Calculated properties

With DFT-r2SCAN, we obtain for LiMn₂Pd₃ (No. 12) a max. atomic moment of 4.16 μB, a Js of 0.63 T, an abs(P(EF)) of 17 % and a lowest energy among non-FM spin configurations, referenced to FM of -62 meV per magnetic atom. With DFT-r2SCAN, we obtain for Y₈MnFe₄Sc₂GaO₂₄ (No. 14) a max. atomic moment of 3.82 μB, a Js of 0.10 T and a lowest energy among non-FM spin configurations, referenced to FM of -186 meV per magnetic atom. With DFT-HSE06, we obtain for cubic CsFeO₂ a max. atomic moment of 3.69 μB, a Js of 0.00 T and a lowest energy among non-FM spin configurations, referenced to FM of -377.3 meV per magnetic atom. Measurements on CsFeO2 (Pbca) find an ordered moment of 3.9 μB (for Fe, neutron powder diffraction). With DFT-r2SCAN, we obtain for Al3TiO6 (R32) a max. atomic moment of 0.36 μB, a Js of 0.00 T and a lowest energy among non-FM spin configurations, referenced to FM of -5 meV per magnetic atom. Calculations on V₆InSn (No. 123) with DFT-r2SCAN yield a max. atomic moment of 1.98 μB, a Js of 0.00 T and an abs(P(EF)) of 0.00 %. With DFT-r2SCAN, we obtain for Mg₂V₃S₅ (No. 15) a max. atomic moment of 2.36 μB, a Js of 0.00 T and a lowest energy among non-FM spin configurations, referenced to FM of -168 meV per magnetic atom. Calculations on BaCuZnF₇ (No. 11) with DFT-r2SCAN yield a max. atomic moment of 1.20 μB, a Js of 0.00 T and a lowest energy among non-FM spin configurations, referenced to FM of -5.4 meV per magnetic atom. Calculations on iron(III) selenide (No. 36) with DFT-r2SCAN yield a max. atomic moment of 3.40 μB, a Js of 0.00 T and a lowest energy among non-FM spin configurations, referenced to FM of -506 meV per magnetic atom. Calculations on CaOs₂O₆ (No. 62) with r2SCANh yield a max. atomic moment of 1.16 μB and a Js of 0.00 T. Calculations on TiVGe (No. 189) with revTPSS yield a max. atomic moment of 0.64 μB, a Js of 0.18 T, an abs(P(EF)) of 57 % and a lowest energy among non-FM spin configurations, referenced to FM of 9 meV per magnetic atom. With r2SCAN+U, we obtain for NbMoO₄ (No. 109) a max. atomic moment of 1.68 μB, a Js of 0.00 T and a lowest energy among non-FM spin configurations, referenced to FM of -7 meV per magnetic atom. With DFT-HSE06, we obtain for Li₃Fe(O₂)₃ (No. 182) a max. atomic moment of 3.94 μB, a Js of 0.00 T and a lowest energy among non-FM spin configurations, referenced to FM of -47 meV per magnetic atom.